Computed values

At the r2SCAN+D4 level, Bi2Si3O9 (P63/m) shows an enthalpy of formation of -2.5 eV/atom. According to DFT-PBEsol, cubic TiAl₃ has an enthalpy of formation of -0.4 eV/atom. Measurements on TiAl3 (I4/mmm) find a formation enthalpy of -147.7 kJ/mol (298 K, direct reaction calorimetry). According to DFT (r2SCAN), orthorhombic TiAu₂Zn₂ (Cmcm, orthorhombic) has an enthalpy of formation of -0.3 eV/atom. According to DFT (r2SCAN), AuO (P21/c) has an enthalpy of formation of -0.1 eV/atom. According to hybrid DFT (HSE06), monoclinic Mg₂Ni₁₀AsP₃ (C2, monoclinic) has an enthalpy of formation of -0.4 eV/atom. At the MS-B86bl level, monoclinic PdSnTeSe₃ (P2₁, monoclinic) (remark: doubtful: it includes the strain energy of another functional's geometry) shows an enthalpy of formation of -0.1 eV/atom. According to hybrid DFT (HSE06), Zr6C3O2 (C2/m) has an enthalpy of formation of -1.7 eV/atom. According to rMS-RPBEl, V3Ni2 (I4/mmm) (remark: doubtful: it includes the strain energy of another functional's geometry) has an enthalpy of formation of -0.2 eV/atom. At the BEEF-vdW level, monoclinic Ca₂Pd₂In (C2/c, monoclinic) shows an enthalpy of formation of -0.7 eV/atom. According to DFT (r2SCAN), V₂CSn MAX phase (P6₃/mmc, hexagonal) has an enthalpy of formation of -0.4 eV/atom. At the DFT-PBEsol level, hexagonal Hf₃PdNiCuAl₃ (P6̄, hexagonal) shows an enthalpy of formation of -0.6 eV/atom. At the DFT (r2SCAN) level, Si8C2Sn5Ge (I-42m) shows an enthalpy of formation of 0.5 eV/atom.